Simulation summary

r2SCAN run on ZnTiSiO5 [Cc] finished: heat of formation = -2.69 eV/atom
r2SCAN run on cubic Sc-Al compound ScAl [Pm-3m] finished: crystal density = 3.10 g/cc, energy relative to the most stable decomposition products = 38 meV/atom, cohesive energy = 4.25 eV/atom, density of states at the Fermi level = 0.39 per eV per atom
r2SCAN run on monoclinic gadolinium titanium oxide (Gd15TiO24) [C2] finished: heat of formation = -3.66 eV/atom
r²SCAN+rVV10 run on trigonal At2 Mn1 [P-3m1] finished: crystal density = 7.24 g/cc, energy relative to the most stable decomposition products = -247 meV/atom
r2SCAN run on rhombohedral As1 F6 Tl1 [R-3m] finished: area-averaged γ of the equilibrium crystal shape (ECS) = 0.12 J/m2, degree of flatness of the equilibrium particle shape = 1, elongation of the Wulff shape = 1.41, E_f of a 5 nm nanoparticle = -2.318 eV/atom
r2SCAN run on cubic perovskite BaNbO3 [Pm-3m] finished: calculated energy gap = 0.00 eV
r2SCAN run on monoclinic La-Au-Ga compound La3Au8Ga3 [C2/m], neutral lanthanum-site vacancy (V_La), La-rich finished: defect formation energy = 3.55 eV
r2SCAN run on Ti2InO [P-3m1] finished: calculated energy gap = 0.00 eV
PBEsol run on Ti2TaAuHgC2 [P2/m] finished: average volume per atom = 13.8 Å3/atom
r2SCAN run on tetragonal neodymium nickel germanide (NdNiGe3) [I4mm] finished: crystal density = 7.61 g/cc, energy relative to the most stable decomposition products = 63 meV/atom, density of states at the Fermi level = 0.21 per eV per atom
r²SCAN+rVV10 run on orthorhombic potassium copper tin telluride (KCuSnTe2) [Pnma] finished: heat of formation = -0.48 eV/atom
r2SCAN run on rhombohedral potassium scandium oxide (KSc3O4) [R-3m] finished: crystal density = 4.02 g/cc, energy relative to the most stable decomposition products = 151 meV/atom, cohesive energy = 6.10 eV/atom, density of states at the Fermi level = 0.28 per eV per atom
r²SCAN+U run on TiO2 [Imma] finished: compression modulus = 137 GPa [observed: TiO2 (rutile, P42/mnm): bulk modulus 215.5 GPa (adiabatic, ultrasonic)]
r²SCAN+rVV10 run on monoclinic B2 O6 S1 [C2] finished: crystal density = 3.07 g/cc, energy relative to the most stable decomposition products = 64 meV/atom, cohesive energy = 5.58 eV/atom
r²SCAN, from the Fermi surface run on orthorhombic Ta-Ni-Al compound TaNiAl [Imma] finished: direction-averaged plasma frequency = 3.22 eV
r2SCAN run on orthorhombic scandium aluminum oxide (ScAl3O6) [Pna2_1] finished: modulus of rigidity (G) = 86 GPa, Young's modulus of elasticity = 222 GPa
r²SCAN+rVV10 run on orthorhombic Cu1 Ga1 Se1 Te1 [I2_12_12_1] finished: hydrogenic donor binding energy = 6.2 meV, a_B* of a hydrogen-like donor = 90.1 Å, effective static dielectric constant seen by a point charge = 12.9
r2SCAN run on tetragonal Ba4 O12 Sc1 Ta1 Zr2 [I4/mmm] finished: total magnetic moment per atom = 0.00 Bohr magnetons per atom
r²SCAN+rVV10 run on orthorhombic O1 Si1 Sr3 [Pnma] finished: average volume per atom = 25.3 Å3/atom [observed: volume 25.54 Å³/atom (diffraction)]
r2SCAN run on hexagonal hafnium tungsten carbide (HfWC2) [P6_3/mmc] finished: heat of formation = -0.61 eV/atom
r2SCAN run on ErRe2 [P63/mmc] finished: crystal density = 16.40 g/cc, energy relative to the most stable decomposition products = -229 meV/atom, density of states at the Fermi level = 0.70 per eV per atom
PBEsol run on ZrGe [Fm-3m], (100) surface finished: WF = 4.40 eV
r²SCAN+rVV10 run on BaIr4Sb12 [Im-3] finished: heat of formation = -0.46 eV/atom
r²SCAN+rVV10 run on tetragonal scandium hafnium phosphide (ScHfP2) [I4_1/amd] finished: crystal density = 6.56 g/cc, energy relative to the most stable decomposition products = 10 meV/atom, cohesive energy = 6.09 eV/atom, density of states at the Fermi level = 0.34 per eV per atom